First-principles data

Crystal	Space group	System	experiment	Functional	Remark	Result
NaCl-type magnesium telluride	-	uniaxially strained by +1% along [001]	unstrained MgTe (P63mc): volume = 32.42 Å³/atom (diffraction)	TPSS	-	V/N 26.7 Å³ per atom
Ga2CrTeO8	Cmmm	-	-	DFT-HSE06	-	max. atomic spin moment m_s 2.117 μB
CaIn2CdCl6	R3	-	-	DFT (LDA)	-	formation energy per atom -1.57 eV per atom
magnesium indium sulfide	P6_3mc	uniaxial strain ∥ [1-100]: +1%, transverse dimensions constant	-	rev-vdW-DF2	-	calculated E_g (direct) 0.474 eV
VWMoPd	P4mm	P4mm configuration, 29% heteroatomic pairs	-	PET-OMat-S (machine-learned potential)	-	energy per atom referenced to the I4mm atomic arrangement -20.07 meV atom⁻¹
NaCrSe2	P-3m1	-	NaCrSe2 (R-3m): ordered moment = 2.3 μB (for Cr, neutron diffraction)	DFT-r2SCAN	-	max. atomic spin moment m_s 3.084 μB; orbital magnetic moment of the most magnetic element 0.003 μB
HfV3SiC2	Cmcm	-	-	DFT-PBEsol	-	near-Fermi-level density of states (DOS, window half-width ≈ 0.4 eV) 0.601 states/eV per atom; Voigt–Reuss–Hill shear modulus 105.9 GPa; isotropic Young's modulus in the Voigt–Reuss–Hill (VRH) scheme 273.8 GPa; ν (Hill average) 0.293; longitudinal sound velocity v_l (polycrystalline) 6.844 km/s; polycrystalline shear wave velocity 3.705 km/s
TaCr5	Cmmm	-	-	DFT-HSE06	-	calculated E_gap 0.00 eV
Rb3SbF6	R3	-	-	DFT-HSE06	doubtful	direction-averaged hole mass m_h (harmonic mean) 6.877 m0
C4F6	R-3m	pressurized to 1.5 GPa	-	DFT (LDA)	doubtful	direction-averaged hole mass m_h (harmonic mean) 5.672 m0
Ag2CdSnTe4	I-42m	uniaxially strained by -1% along [001]	-	M11	-	calculated E_g (direct) 4.511 eV; median photon energy of the optical transitions 8.511 eV
Zr2Ga3	Cmcm	-	-	vdW-DF3-opt1	-	near-Fermi-level density of states (DOS, window half-width ≈ 0.2 eV) 0.465 states/eV per atom
NiAlCl6	C2/m	+1.5% equibiaxial strain in (100)	-	optPBE-vdW	-	near-Fermi-level density of states (DOS, window half-width ≈ 0.4 eV) 0.329 states/eV per atom; DOS spin polarization near E_F 79.21 %; max. atomic spin moment m_s 0.675 μB
C6H12	P2_1/c	pressurized to 3 GPa	-	DD-RSH-CAM	-	calculated E_g (direct) 10.82 eV
Sr2HfPtO6	C2/m	-	-	DFT-PBEsol	doubtful	effective mass of electrons 0.48 m0
TiGe	Cmmm	-	-	DFT (LDA)	-	V/N 15.1 Å³ per atom
Y3PdIn5	P-62m	-	-	DFT (LDA)	-	near-Fermi-level density of states (DOS, window half-width ≈ 0.2 eV) 0.313 states/eV per atom
C10H2CuF12O4	P-1	pressurized to 2 GPa	-	DFT (LDA)	-	max. atomic spin moment m_s 0.534 μB
HfTaNbWC4	Cm	uniaxially strained by -1.5% along [001]	-	DFT-r2SCAN	-	calculated E_gap 0.00 eV
NaSrZrBiO6	F-43m	-	-	DFT-PBEsol	-	calculated E_g (direct) 1.657 eV
carbon dioxide	Pbcn	-1.5% equibiaxial strain in (100)	-	PET-MAD-S 1.6+D3(BJ) (machine-learned potential)	-	lowest zone-center optical phonon frequency (negative if imaginary) -26.47 cm⁻¹
ε-indium monoselenide	P-6m2	-	band gap = 1.31 eV (4 K, near-band-edge photoluminescence peak)	GW (G0W0@HSE06)	-	calculated E_g (direct) 1.492 eV
Pt7Cu	Fm-3m	at 2.5 GPa	-	DFT-HSE06	-	calculated E_gap 0.00 eV
Hg2Zn5S7	I-4m2	-	-	HSE12s+SOC	-	V/N 21.5 Å³ per atom
Sr2CuO2I	R-3m	-	-	DFT (LDA)	-	calculated E_gap 2.42 eV
Hf2Nb2Ge3	C2/m	-	-	DFT-r2SCAN	-	near-Fermi-level density of states (DOS, window half-width ≈ 0.2 eV) 0.358 states/eV per atom
mercurous sulfate	P2/c	+2.4% equibiaxial strain in (001)	-	HSE06@PBE	-	calculated E_gap 2.86 eV
Na2I3BrF2	I4mm	-	-	r2SCAN+D3(BJ)	-	effective mass of electrons 1.05 m0
CrMoS4Cl	P4/nmm	-	-	rVV10	-	total magnetic moment per atom 0.00 μB/atom
Ag3Rh3Ni6Al4	Cm	-	-	DFT-HSE06	-	near-Fermi-level density of states (DOS, window half-width ≈ 0.4 eV) 0.466 states/eV per atom
WC	I41/amd	-	-	DFT-PBEsol	-	near-Fermi-level density of states (DOS, window half-width ≈ 0.2 eV) 0.474 states/eV per atom
Ni3AgSn2Sb	Cm	at 16 GPa	-	LAK	-	calculated E_gap 0.00 eV